HSE gives In6TeO12 [R-3, rhombohedral] a calculated band gap of 2.98 eV.
r²SCAN predicts that LiCuTe [F-43m, cubic] has a shear modulus of 25 GPa and a Young's modulus of 64 GPa.
r²SCAN predicts that Re2RuC [P-6m2, hexagonal] has a volume of 12.1 Å³ per atom.
r2SCAN+rVV10 gives LiCrVTe3 [R-3, rhombohedral] a largest atomic moment of 3.58 μB, a magnetisation of 0.51 T, a size of the spin polarisation at Fermi level of 99 % and a lead of parallel spins over the best other order of 29 meV per magnetic atom.
r²SCAN predicts that Sc2CoSi2 [C2/m] has a formation energy of -0.82 eV per atom.
r2SCAN+rVV10 gives Th3Pt3Sb4 [I-43d] a shear modulus of 63 GPa and a Young's modulus of 162 GPa.
r²SCAN predicts that CuFe2InSe4 [I-42m, tetragonal] has a density of 5.36 g/cm³, an energy above competing phases of 55 meV/atom and a cohesive energy of 3.65 eV/atom.
r²SCAN gives NpGa6 [P4/nbm, tetragonal] a density of 8.08 g/cm³, an energy above competing phases of 20 meV/atom, a cohesive energy of 3.31 eV/atom and a states at Fermi level of 0.22 per eV per atom.
r²SCAN predicts that FePd2Pt [P4/mmm, tetragonal] has a magnetic moment of 1.15 μB per atom.
r²SCAN predicts that KIn2 [Imma, orthorhombic] has a shear modulus of 12 GPa and a Young's modulus of 32 GPa.
r²SCAN gives Mn3Fe8SiS16 [P-4m2, tetragonal] a volume of 18.1 Å³ per atom.
r²SCAN predicts that Fe3Pd [Fm-3m, cubic] has a density of 8.82 g/cm³, a cohesive energy of 4.51 eV/atom and a states at Fermi level of 0.614 per eV per atom.
r²SCAN gives Rb3Y2Ta3O12 [Cm, monoclinic] a volume of 14.1 Å³ per atom.
In experiments on HoMg (Pm-3m), the volume is 26.79 Å³/atom (diffraction). GGA-PBE gives CsCl-type HoMg a volume of 26.9 Å³ per atom.
r2SCAN+rVV10 gives RbTl2SbF6 [P1, triclinic] a volume of 19.4 Å³ per atom.
r2SCAN+D3 predicts that LiBiO2 [Ibam, orthorhombic] has a calculated least direct gap of 2.63 eV.
r2SCAN+D4 gives Ag3SO4 [Fm-3m, cubic] a volume of 13.6 Å³ per atom.
GGA-PBE gives Li3(BH4)I2 [Cmc2_1, orthorhombic] a formation energy of -0.69 eV per atom.
r²SCAN gives Ca3Lu2C7 [I4/mmm, tetragonal] a volume of 14.8 Å³ per atom.
r²SCAN predicts that ordered Cs0.5Na0.5VO3 [I4/mmm, tetragonal] has a bulk modulus of 27 GPa.
r²SCAN gives V2Ni21B6 [Fm-3m, cubic] a formation energy of -0.27 eV per atom.
In experiments on Rh2MnSn (Fm-3m), the volume is 15.27 Å³/atom (diffraction). r²SCAN predicts that Heusler Rh2MnSn has a volume of 15.3 Å³ per atom.
r2SCAN+rVV10 predicts that Zn8(ClO4)(NO3)15 [R3, rhombohedral] has a volume of 11.8 Å³ per atom.
r2SCAN+rVV10 predicts that Pb2ZnWO6 [Pmn2_1, orthorhombic] has a calculated band gap of 2.88 eV.